First-principles data

[r2SCAN+rVV10 with independent particles and HSE06's gap, at long wavelengths] NdAsSe [Amm2], gap: HSE06, wavelength: 589, thickness: 500: long-wave refractive index by independent particles = 3.64, long-wave birefringence by independent particles = 0.546
[r2SCAN+rVV10 with independent particles and HSE06's gap, at long wavelengths] Lu2S4Zn [P3m1, trigonal], gap: HSE06, wavelength: 589, thickness: 500: long-wave refractive index by independent particles = 2.40, long-wave birefringence by independent particles = 0.006
[r2SCAN with independent particles and HSE06's gap, at long wavelengths] LaNaP4S12Sn2 [P1, triclinic], gap: HSE06, wavelength: 1550, thickness: 500: long-wave refractive index by independent particles = 2.54, long-wave birefringence by independent particles = 0.085
[r2SCAN+U with independent particles and HSE06's gap, at long wavelengths] Nb2O9V4 [P-3c1, trigonal], gap: HSE06, wavelength: 589, thickness: 30: long-wave refractive index by independent particles = 2.80, long-wave birefringence by independent particles = 0.182
[r2SCAN with independent particles and G0W0's gap, at long wavelengths] CaYTa2O3N3 [R3], gap: G0W0, wavelength: 589, thickness: 500: long-wave refractive index by independent particles = 2.51, long-wave birefringence by independent particles = 0.222
[r2SCAN with independent particles and HSE06's gap, at long wavelengths] Ba13GeO14 [P21/m, monoclinic], gap: HSE06, wavelength: 589, thickness: 500: long-wave refractive index by independent particles = 1.98, long-wave birefringence by independent particles = 0.133
[r2SCAN with independent particles and HSE06's gap, at long wavelengths] I3Tl [P-3c1, trigonal], gap: HSE06, wavelength: 589, thickness: 500: long-wave refractive index by independent particles = 2.74, long-wave birefringence by independent particles = 0.075
[r2SCAN with independent particles and HSE06's gap, at long wavelengths] Mn3NbO8 [P1, triclinic], gap: HSE06, wavelength: 163, thickness: 500: long-wave refractive index by independent particles = 2.58, long-wave birefringence by independent particles = 0.174
[r2SCAN with independent particles and HSE06's gap, at long wavelengths] Cs2LiO4Ta [Pca21, orthorhombic], gap: HSE06, wavelength: 470, thickness: 500: long-wave refractive index by independent particles = 1.77, long-wave birefringence by independent particles = 0.002
[r2SCAN+rVV10 with independent particles and HSE06's gap, at long wavelengths] S2W [P-62c, hexagonal], gap: HSE06, wavelength: 589, thickness: 500: long-wave refractive index by independent particles = 3.18, long-wave birefringence by independent particles = 0.702; vs lab value: S2W (P63/mmc): size of the birefringence 1.31 (roughly, optically negative, for light of 1,550 nm, by spectroscopic ellipsometry, on exfoliated multilayer flakes); S2W (layered, uniaxial, P63/mmc): refractive index 2.44 (at 1550 nm, along c, spectroscopic ellipsometry)
[r2SCAN with independent particles and HSE06's gap, at long wavelengths] As4Br2Cl4F7K3O [P1, triclinic], gap: HSE06, wavelength: 589, thickness: 500: long-wave refractive index by independent particles = 1.64, long-wave birefringence by independent particles = 0.298
[r2SCAN+rVV10 with independent particles and G0W0's gap, at long wavelengths] perovskite HfS3Sr [Pnma, orthorhombic], gap: G0W0, wavelength: 248, thickness: 500: long-wave refractive index by independent particles = 2.59, long-wave birefringence by independent particles = 0.040
[r2SCAN with independent particles and HSE06's gap, at long wavelengths] B3KS5 [C2, monoclinic], gap: HSE06, wavelength: 589, thickness: 500: long-wave refractive index by independent particles = 2.10, long-wave birefringence by independent particles = 0.416
[r2SCAN with independent particles and HSE06's gap, at long wavelengths] ordered Sn0.125Ge0.875B3 [Cm, monoclinic], gap: HSE06, wavelength: 589, thickness: 500: long-wave refractive index by independent particles = 3.21, long-wave birefringence by independent particles = 0.404
[r2SCAN with independent particles and r2SCAN's gap, at long wavelengths] FeLiO6Pr2 [P21/c, monoclinic], gap: own, wavelength: 633, thickness: 200: long-wave refractive index by independent particles = 2.71, long-wave birefringence by independent particles = 0.019
[r2SCAN with independent particles and HSE06's gap, at long wavelengths] Mg2TaCu3As4 [P-42m], gap: HSE06, wavelength: 589, thickness: 500: long-wave refractive index by independent particles = 3.15, long-wave birefringence by independent particles = 0.115